First-principles data

CoNi₂Al₄ (space group P4/mmm, no. 123) by r2SCAN → formation energy per atom -0.56 eV per atom
Na₂BeF₄ (space group Fd-3m, no. 227) by r2SCAN → ρ_calc 2.89 g cm⁻³, energy relative to competing phases 63 meV/atom, cohesive energy Ec 4.54 eV per atom [experimental value: Na2BeF4 (α (hexagonal)): density = 2.6 g/cm³]
Y₈Fe₂As₉ (space group C2/m, no. 12) by PBE → formation energy per atom -1.30 eV per atom
Li₃Fe₂O₆ (space group Fdd2, no. 43) by r2SCAN+U → formation energy per atom -1.64 eV per atom
CsYHgS3 (space group Cmcm) by r2SCAN+rVV10 → volume per atom 28.1 A^3/atom
BaSn (space group Pm-3m, no. 221) by PBE → ρ_calc 5.55 g cm⁻³, energy relative to competing phases 180 meV/atom, cohesive energy Ec 3.06 eV per atom, Fermi-level density of states 0.69 per eV per atom
Ta3I6Br (space group I4/m) by r2SCAN+rVV10 → ρ_calc 6.97 g cm⁻³, energy relative to competing phases 45 meV/atom, cohesive energy Ec 4.09 eV per atom
ScVCl₄ (space group P2/c, no. 13) by r2SCAN+U+rVV10 → ρ_calc 2.93 g cm⁻³, energy relative to competing phases 265 meV/atom, Fermi-level density of states 0.06 per eV per atom
MoSi2-type Ti₂Pd (space group I4/mmm, no. 139) by r2SCAN → modulus of elasticity in shear 65.4 GPa, elastic modulus 172 GPa
CaGeF₆ (space group Pna2₁, no. 33) by r2SCAN → ε∞ 1.99, lowest zone-centre optical mode frequency 15 1/cm, highest zone-centre phonon wavenumber with the longitudinal-optical (LO) correction 676 1/cm
double perovskite LiBa₂OsO₆ by PBE → maximum magnetic moment on an individual atom 0.22 μB, saturation magnetic polarisation Js 0.00 T, magnitude of the spin polarisation P at the Fermi energy 0.0 %, energy by which FM order is favored over the best competing order -2.2 meV per magnetic atom
GaAlGe2Te2 (space group P-3m1) by r2SCAN → formation energy per atom -0.32 eV per atom
Li₄CaEuSi₂ (space group R-3m, no. 166) by r2SCAN+rVV10 → total magnetic moment per atom 0.88 μB per atom
W₄CoOs (space group I422, no. 97) by r2SCAN → ρ_calc 18.08 g cm⁻³, energy relative to competing phases 222 meV/atom, cohesive energy Ec 7.24 eV per atom, Fermi-level density of states 0.80 per eV per atom
BaGa₂Se₄ (space group P4/nbm, no. 125) by PBE → volume per atom 29.9 A^3/atom
HfZrN₂ (space group P4/mmm, no. 123) by r2SCAN → calculated bandgap 0.00 eV
Mn₂Ni₄InSn (space group R-3m, no. 166), transition: Curie by PBE linear response, mean field → mean-field Curie temperature from linear-response theory 472 K
Y(OH)F₂·H₂O (space group Pbcm, no. 57) by r2SCAN+rVV10 → ρ_calc 3.49 g cm⁻³, energy relative to competing phases 34 meV/atom, cohesive energy Ec 4.87 eV per atom
SrZnV₂O₇ (space group P2₁/c, no. 14) by r2SCAN → formation energy per atom -2.64 eV per atom
MoHg2P2S2 (space group P-3m1) by HSE06 → calculated bandgap 0.00 eV
TiTaO₄ (space group Cmmm, no. 65) by r2SCAN+rVV10 → formation energy per atom -3.17 eV per atom
Tl₂CN₂ (space group P-3m1, no. 164) by r2SCAN+rVV10 → volume per atom 20.6 A^3/atom
Ti₃CdH (space group Pm-3m, no. 221) by PBEsol+DMFT at 600 K with a fixed double counting, paramagnetic → Eg (DMFT, paramagnetic) 0.0 eV, m*/m_band (DMFT) 1.3, coefficient of the T-linear electronic heat capacity per formula unit in DMFT 8.5 mJ/(mol K²), largest single-axis instantaneous local moment from dynamical mean-field theory 1.70 μB, largest persistent on-site moment along one axis in the paramagnetic DMFT solution 0.2 μB
M-type GdTaO₄ (space group C2/c, no. 15) by r2SCAN → total magnetic moment per atom 0.00 μB per atom [experimental value: saturation moment per atom = 1.147 μB (powder, saturating magnetisation at 2 K and 9 T)]